| Crystal | Symmetry | Case | expt. | Method | Remark | Result |
|---|---|---|---|---|---|---|
| (10-10)-oriented Ge2Mn6P surface | P-62m | 16.4 Å thick film | - | GGA-PBEsol | - | surface energy 2.28 J/m² |
| Au5InY4 | P4/mmm | neutral antisite Y on the Au sublattice (next to 6 Au and 8 Y), supercell of 40 atoms | - | HSE | doubtful: the average over energy may be far from the value at the Fermi level itself, and can even change the other way | density of states within about 0.4 eV of the Fermi level 0.481 states/eV per atom |
| Ge3RuSr | P6_3/mmc | - | - | r²SCAN | - | density of states within about 0.4 eV of the Fermi level 0.370 states/eV per atom |
| CaCoSi | P4/nmm | - | a = 3.977, c = 7.089 Å (X-ray diffraction) | r²SCAN | - | lattice constant a 3.864 Å; lattice constant c 7.694 Å |
| BaYMn4P4 | P4/mmm | Sb substituting for P (4-fold site), 1 in 16 | - | r²SCAN+rVV10 | - | density of states within about 0.4 eV of the Fermi level 0.441 states/eV per atom; spin polarisation near the Fermi level 5.33 %; net spin moment of the cell 33.73 μB; largest spin moment on one atom 2.260 μB |
| CrMo | Pm-3m | - | - | r²SCAN | - | density of states within about 0.2 eV of the Fermi level 0.546 states/eV per atom; mean Fermi velocity 5.093 10⁵ m/s |
| rhombohedral double perovskite Ba2BiO6Ta | - | W-on-Ba substitution, substituted fraction x = 1/6 | - | r²SCAN+D3(BJ) | - | substitution energy 7.31 eV |
| Hf2N3Zr2 | Cm | - | - | r²SCAN | doubtful: this method may have relaxed the cell to another structure than the given one | density of states within about 0.4 eV of the Fermi level 0.410 states/eV per atom |
| Mo3NbTi2 | Amm2 | - | - | PET-OMat-S (machine-learned potential) | - | energy of formation -0.10 eV per atom |
| CoIrScSn | F-43m | - | - | GGA-PBEsol | - | elastic constant C12 144.1 GPa; elastic constant C44 96.58 GPa; largest spin moment on one atom 0.994 μB; Poisson's ratio (Hill average) 0.319; longitudinal speed of sound in a polycrystal 4.949 km/s; transverse speed of sound in a polycrystal 2.550 km/s |
| AlCu4Mo | C2 | - | - | GGA-PBEsol | - | volume 12.7 Å³ per atom |
| FeF2 | C2/m | (110) surface, 6.5 Å film | - | r²SCAN | not the ground state | largest spin moment on one atom 3.725 μB |
| Sc4Li2AlGa3 | Amm2 | - | - | r²SCAN | - | energy of formation -0.45 eV per atom |
| (001)-oriented C3Mo2Ta2 surface | C2/m | 15.6 Å thick film | - | HSE | - | calculated band gap 0.00 eV |
| (110)-oriented Co3Ga4Mn surface | P4/mmm | 3.9 Å thick film | - | r²SCAN | - | density of states within about 0.2 eV of the Fermi level 0.463 states/eV per atom; spin polarisation near the Fermi level -41.72 %; largest spin moment on one atom 4.137 μB |
| LaY2In9 | P4/mmm | Sc substituting for Y, 1 in 4 | - | optB88-vdW | doubtful: it includes the strain energy of another functional's geometry | substitution energy 0.59 eV |
| AlGaP2 | P3m1 | neutral P vacancy (site 7 of 8), 48-atom host supercell, chemical potentials taken from the elemental phases | - | MACE-MPA-0 (machine-learned potential) | - | defect formation energy 3.22 eV |
| Mn2NiAl3 | P4/mmm | (101) surface, 8.0 Å film | - | optB86b-vdW | - | work function 4.23 eV |
| InNi6Sn | P-6m2 | neutral C interstitial, 24-atom host supercell, chemical potentials taken from the elemental phases | - | HSE | doubtful: it includes the strain energy of another functional's geometry | defect formation energy -0.31 eV |
| (100)-oriented Co3Mo surface | Pmmn | 6.0 Å thick film | - | PET-OMat-S (machine-learned potential) | - | surface energy 2.56 J/m² |
| TaMnRuGa | F-43m | - | - | PBEsol+SOC | - | net moment 0.23 μB per atom |
| CaNi4O8 | R-3m | S-on-O substitution (site 1 of 2), substituted fraction x = 1/16 | - | r²SCAN0 | - | calculated widest gap near the Fermi level 2.556 eV; calculated gap between filled and empty levels 2.556 eV; net spin moment of the cell 4 μB; largest spin moment on one atom 1.771 μB |
| Al4CuRu3 | P4/mmm | neutral O interstitial, 32-atom host supercell, chemical potentials taken from the elemental phases | - | r²SCAN | - | defect formation energy -1.03 eV |
| Cd5Te6Zn | Pm | Bi-on-Te substitution (site 5 of 6), substituted fraction x = 1/12 | - | HSE | - | calculated gap between filled and empty levels 0.000 eV |